Calculated properties

HSE06+D3(BJ) gives AlSBr in C2/m a calculated minimum vertical band gap of 4.320 eV. PET-MAD-S 1.6+D3(BJ) (machine-learned potential) predicts that AlSb (aluminum antimonide) in P4_2/mnm (-0.5% uniaxial deformation along [110]) has a direction-averaged lattice contribution to the thermal conductivity at room temperature of 15.84 W/(m K), a basal-plane (⊥ c) lattice thermal conductivity at room temperature of 13.54 W/(m K), a lattice thermal conductivity κL along c at room temperature of 20.44 W/(m K) and an average κL at room temperature (isotopically pure) of 16.09 W/(m K). As measured, AlSb (F-43m) has a thermal conductivity of 60 W/(m K) (298 K, undoped). As measured, unstrained AlSb (F-43m) has a thermal conductivity of 56 W/(m K) (300 K). As measured, unstrained AlSb (cubic, F-43m) has a thermal conductivity of 0.57 W/(cm K) (300 K). DFT-HSE06 gives K2AuCoO4 in Pm a maximum site-projected spin moment of 1.743 μ_B. DFT-r2SCAN predicts that ordered Ga0.5Al0.5P0.25Sb0.5As0.25 in C2 has a density of 4.492 g cm⁻³, an average nearest-neighbor distance of 2.466 angstrom, an a of 8.297 angstrom, a unit-cell parameter b of 11.66 angstrom, a cell length c of 5.865 angstrom and a lattice parameter β (conventional cell) of 135.0 deg. DFT-r2SCAN predicts that the Nb-Au compound NbAu3 in R-3m (remark: doubtful: it relaxed to a cell whose proportions differ from the given one's by over 8%) has a calculated VBM–CBM gap of 0.0 eV. DFT-PBEsol predicts that Ag10InSn in C2/m has a formation energy per atom of 0.0 eV/atom. TASK predicts that Na6OTe2 in P-3m1 has a hole effective mass mh* harmonically averaged over directions of 1.011 m₀. GFN1-xTB (tight binding) gives Pt2NbS2Se4 in P3m1 a DOS within ~0.2 eV of EF of 0.965 states/eV per atom. DFT (LDA) gives the Ti-Mo-Ir compound Ti3MoIr2 in Cmmm ((001) biaxial strain, ε = +1%) an atomic volume of 15 Å³/atom. DFT-PBEsol gives SnSr2Te3Se in Ama2 a θD from elastic constants of 169.7 K. DFT-r2SCAN predicts that the Pt-Al compound PtAl4 in I4/mmm has a DOS within ~0.2 eV of EF of 0.319 states/eV per atom, a Voigt–Reuss–Hill shear modulus of 69.14 GPa, a polycrystalline Young's modulus (Hill) of 174.2 GPa, an elastic constant C11 of 242.1 GPa, an elastic constant C12 of 47.74 GPa and an elastic constant C13 of 65.11 GPa. PET-OMat-S (machine-learned potential) gives ordered Sc0.75Ga0.25N in Pmmm ((010) biaxial strain, ε = +2.4%) an atomic volume of 12 Å³/atom. DFT (LDA) predicts that SrPbTeO6 in P312 has a hole effective mass mh* harmonically averaged over directions of 4.236 m₀. GFN1-xTB (tight binding) gives Pt in Im-3m an E − E_fcc of 7.35 meV atom⁻¹. SevenNet-l3i5 (machine-learned potential) gives SnO2 in Pbca (+1.5% biaxial strain in the (001) plane) a lowest ω_opt(Γ) (< 0 if imaginary) of 37.47 cm^-1. DFT-r2SCAN predicts that the V-Pd-Pt compound VPd2Pt in P4/mmm ((100) biaxial strain, ε = -2.4%) has a lowest ω_opt(Γ) (< 0 if imaginary) of 115.0 cm^-1. SCAN predicts that SnCdSe2 in P-4m2 has a calculated VBM–CBM gap of 0.4 eV. DD-RSH-CAM gives Gd3Cu2AgO6 (gadolinium copper silver oxide) in C2/m a magnetic moment of 1.8 μB per atom. DFT-HSE06 predicts that Al3AsSb2 in P3m1 (2 GPa) has a calculated minimum vertical band gap of 1.202 eV. v2-sregTM gives SnSi6C in P3m1 a calculated VBM–CBM gap of 0.0 eV. DFT-r2SCAN gives Hf2VS2Se4 in C2 (in the unit cell of SnHf2S2Se4) a magnetic moment of 0.1 μB per atom. DFT-PBEsol gives ZrMgTeO6 in P312 an atomic volume of 12 Å³/atom. DFT-r2SCAN gives TiSiC2 in R3m (-0.5% uniaxial deformation along [0001]) a mean ε_trans of 0.106 %. DFT-HSE06 gives Al3P2As in Pmn2_1 a calculated minimum vertical band gap of 2.001 eV. SCAN+rVV10 predicts that TiIrRhIn in I-4m2 has an atomic volume of 15 Å³/atom. DFT-PBEsol gives ordered Na0.25Li0.75Cl0.5I0.5 in C2 (remark: doubtful) a hole effective mass mh* harmonically averaged over directions of 5.182 m₀. PBEsol+U gives Cr2Sr2OS2F2 in I4/mmm (12 GPa) a magnetic moment of 0.9 μB per atom. LDA+SOC gives WB2 (tungsten boride) in R-3m a DOS within ~0.2 eV of EF of 0.302 states/eV per atom. DFT-PBEsol gives RbLaTl2I6 (rubidium lanthanum thallium iodide) in R3 a θD from elastic constants of 62.97 K. DFT-PBEsol gives D022 Al3Ti a lowest ω_opt(Γ) (< 0 if imaginary) of 202.5 cm^-1. rVV10 predicts that ordered Sr0.5Ca0.5Cl2 in P4/mmm has an atomic volume of 27 Å³/atom. HSEsol predicts that CdAg2GeSe3Te in Cm ((010) biaxial strain, ε = +0.8%) has a calculated VBM–CBM gap of 0.6 eV.